Bi [#194] was studied in DFT (PBEsol), where its average DOS within approximately ±0.2 eV of the Fermi level equals 0.666 states/eV per atom, its mean carrier speed at the Fermi energy equals 11.03 10⁵ m/s and its energy relative to the Pmma phase equals 60.76 meV atom⁻¹.
Within PBE+D3(BJ), ZnPbCs2Br6 [#87] (remark: doubtful: it includes the strain energy of another functional's geometry) is found to have a formation energy of -1.47 eV/atom.
Within DFT-LDA, ice VIII (H2O) [#141] is found to have a volume of 5.3 Å³ per atom. Experimentally, it has a volume of 6.20 Å³/atom (diffraction).
Within DFT (PBE), W3Ru [P2/m] is found to have a volume of 15.6 Å³ per atom.
Within GLLB-SC, SnTiBa2O6 [#38] (+1% uniaxial strain along [001]) is found to have a calculated energy gap of 4.32 eV.
Within SevenNet-0 (machine-learned potential), SnZnLi2S4 [#82] is found to have an elastic modulus C44 of 24.51 GPa, a Hill-averaged Poisson ratio of 0.297, a longitudinal sound speed in the polycrystalline material of 4.347 km s⁻¹, a v_t (polycrystal) of 2.334 km s⁻¹ and a Debye characteristic temperature from elastic data of 277.5 K.
Al6Ni5Pd [#12] was studied in DFT (PBE), where its average DOS within approximately ±0.4 eV of the Fermi level equals 0.410 states/eV per atom.
TiHfPb2O6 [#99] was studied in MACE-MPA-0 (machine-learned potential) (remark: without LO-TO splitting), where its ω_max(Γ) equals 720 cm^-1.
Zn2Pb3SeTe4 [#12] (+0.8% uniaxial strain along [100]) was studied in PET-MAD-S 1.6 (machine-learned potential), where its volume equals 32.5 Å³ per atom.
TiZrHf2N4 [#10] was studied in DFT (PBEsol), where its shortest Hf nearest-neighbour distance equals 2.212 Å and its first-shell Hf bond distance (max.) equals 2.251 Å.
CdPbS2 [#156] was studied in r2SCAN meta-GGA, where its formation energy equals -0.59 eV/atom.
Y2GaN3 [#156] was studied in DFT-LDA, where its calculated direct gap E_g,dir equals 1.510 eV.